HISS predicts that TiNbSb in P4/nmm has a calculated VBM–CBM gap of 0.00 eV.
HSE06 predicts that Nb8Co4SnSb3 in Cm has a calculated VBM–CBM gap of 0.00 eV.
HSE06 gives MnPSiO in Pmc21 a calculated VBM–CBM gap of 0.00 eV.
GW (G0W0 from HSE06) predicts that beta-InSe ([0001] axis strained by +2%, remaining dimensions unchanged) has a calculated VBM–CBM gap of 1.69 eV. Experiment gives unstrained InSe (P63/mmc) a band gap of 1.27 eV (300 K, optical absorption).
HSE06+D3(BJ) gives TaTi2Se6 in C2/m (-1.2% biaxial strain in the (001) plane) a calculated VBM–CBM gap of 0.00 eV.
HSE06 predicts that Ca2Ag2ZnNi7 in Pm has a calculated VBM–CBM gap of 0.00 eV.
HSE12s predicts that SrCa3Rh2Ag2N2 in Fmmm has a calculated VBM–CBM gap of 0.00 eV.
GFN1-xTB (tight binding) gives W3MoS8 in Imm2 (external pressure of 2 GPa) a calculated VBM–CBM gap of 1.52 eV. When Mo0.25W0.75S2 (alloy, P63/mmc) is measured, the band gap is 2.27 eV (1 layer, 300 K, scanning tunnelling spectroscopy).